Calculated properties

Compound; Symmetry; Case; Method; Remark; Result; experimental value
Ti2Zr3WC3; P3m1, No. 156; same cell size and shape as Ti2Ta3WC3; DFT (PBEsol); -; density of states N(E) averaged over approximately E_F ± 0.2 eV 0.848 states/eV per atom; -
full-Heusler Co2FeAl; -; biaxially strained by -3% in the (001) plane; r2SCAN+rVV10; -; "density of states N(E) averaged over approximately E_F ± 0.2 eV 0.253 states/eV per atom; average band velocity magnitude at E_F 6.359 10⁵ m/s; spin polarization P close to the Fermi level 46.43 %; highest spin magnetic moment among all atomic sites 2.918 μ_B; energy difference ΔE with respect to the unstrained lattice 19.49 meV atom⁻¹; mean in-plane stress (negative in compression) -9.404 GPa"; CoFe0.5Al0.5 (Pm-3m): ordered moment 2.68 μB (film, 10 nm, for Fe, 300 K, XMCD sum rules)
Sr2Zn2GeSn; P-6m2; -; HSE06 hybrid DFT; -; density of states N(E) averaged over approximately E_F ± 0.2 eV 0.204 states/eV per atom; -
VAu3; P4/mmm, No. 123; -; r2SCAN meta-GGA; "not the ground state; doubtful"; "density of states N(E) averaged over approximately E_F ± 0.2 eV 0.837 states/eV per atom; average band velocity magnitude at E_F 4.012 10⁵ m/s; Drude plasma energy ħω_p averaged over directions 5.564 eV; intraband plasma energy for polarisation parallel to the basal plane 6.120 eV; free-carrier plasma energy in the c direction 4.239 eV; (ρλ)_avg over directions 8.344 10⁻¹⁶ Ω m²"; -
MoP; P-6m2; +2.4% uniaxial strain along [1-100]; r2SCAN meta-GGA; -; "density of states N(E) averaged over approximately E_F ± 0.2 eV 0.402 states/eV per atom; average band velocity magnitude at E_F 6.027 10⁵ m/s; energy difference ΔE with respect to the unstrained lattice 7.414 meV atom⁻¹; uniaxial stress (+ tensile, − compressive) 6.843 GPa"; -
VCuAl; I4mm, No. 107; -; HSE06 hybrid DFT; -; "density of states N(E) averaged over approximately E_F ± 0.2 eV 0.388 states/eV per atom; average band velocity magnitude at E_F 4.576 10⁵ m/s"; -
ZrIrCoAl; F-43m, No. 216; -; HSE12s; -; "density of states N(E) averaged over approximately E_F ± 0.2 eV 0.214 states/eV per atom; spin polarization P close to the Fermi level 99.95 %; VRH shear modulus G 90.82 GPa; polycrystalline Young's modulus (Hill) 233.4 GPa; second-order elastic constant C11 273.5 GPa; second-order elastic constant C12 134.3 GPa"; -
ZrTiTe4; P2/m, No. 10; -; HSEsol; doubtful; density of states N(E) averaged over approximately E_F ± 0.2 eV 0.234 states/eV per atom; -
Pt2CuGa; I4/mmm, No. 139; -; optB86b-vdW; -; "density of states N(E) averaged over approximately E_F ± 0.2 eV 0.253 states/eV per atom; average band velocity magnitude at E_F 9.591 10⁵ m/s"; -
Pd5AgS; P4/mmm, No. 123; same cell size and shape as Pd5AgSe; DFT-LDA; doubtful; density of states N(E) averaged over approximately E_F ± 0.2 eV 0.558 states/eV per atom; -
MnIn; P6/mmm, No. 191; -; HSE06 hybrid DFT; -; "density of states N(E) averaged over approximately E_F ± 0.2 eV 0.445 states/eV per atom; spin polarization P close to the Fermi level -26.03 %; highest spin magnetic moment among all atomic sites 4.250 μ_B"; -
Al4N2PAs; I-42m; -; HLE17; -; density of states N(E) averaged over approximately E_F ± 0.2 eV 0.108 states/eV per atom; -
CoCuAl; P4/nmm, No. 129; -; optB88-vdW; -; "density of states N(E) averaged over approximately E_F ± 0.2 eV 0.752 states/eV per atom; spin polarization P close to the Fermi level -55.32 %; highest spin magnetic moment among all atomic sites 1.273 μ_B"; -
Ru2Al3; I4/mmm, No. 139; [100], [001] shear strain component = +2.25%; LDA (VWN); -; density of states N(E) averaged over approximately E_F ± 0.2 eV 0.284 states/eV per atom; -
Au2Sn3In; P-6m2, No. 187; -; SOGGA; -; density of states N(E) averaged over approximately E_F ± 0.2 eV 0.461 states/eV per atom; -
Y2Co2In; Immm; -; r2SCAN meta-GGA; -; "density of states N(E) averaged over approximately E_F ± 0.2 eV 0.722 states/eV per atom; spin polarization P close to the Fermi level -43.76 %; highest spin magnetic moment among all atomic sites 1.620 μ_B"; -